DFT results

1. AgTeSe2 [I4/mmm, tetragonal]: DFT-PBE ΔHf 0.00 eV/atom
2. Hg3Zn3STe5 [P3m1]: rSCAN (remark: doubtful: it includes the strain energy of another functional's geometry) ΔHf -0.37 eV/atom
3. Sn2S3Se [R-3m]: DFT-PBE ΔHf -0.37 eV/atom
4. Ni4HfAs2 [P42/mnm, tetragonal]: revTPSS (remark: doubtful: it includes the strain energy of another functional's geometry) ΔHf -0.56 eV/atom
5. Sb4S3Se3, sheet: DFT (LDA) (remark: doubtful: it includes the strain energy of another functional's geometry) ΔHf -0.25 eV/atom
6. SiCO4 [C2221, orthorhombic]: DFT-PBEsol ΔHf -1.90 eV/atom
7. As3P [Cm, monoclinic]: DFT (LDA) (remark: doubtful: it includes the strain energy of another functional's geometry) ΔHf 0.07 eV/atom
8. Ti5RuAl10 [P4mm]: DFT-r2SCAN ΔHf -0.49 eV/atom
9. AlNiCoTi [P4mm, tetragonal]: MACE-MPA-0 (machine-learned potential) ΔHf -0.54 eV/atom
10. Hf2BiLiO6 [R3, rhombohedral]: DFT-PBE (remark: doubtful: it includes the strain energy of another functional's geometry) ΔHf -2.73 eV/atom
11. Al2NiRu [P4/mmm, tetragonal]: DFT-r2SCAN ΔHf -0.74 eV/atom
12. beta-trisilicon tetranitride: DFT-r2SCAN (remark: doubtful: it includes the strain energy of another functional's geometry) ΔHf -1.33 eV/atom; vs experimental value: formation enthalpy = -828 kJ/mol (powder, 298.15 K, fluorine combustion calorimetry)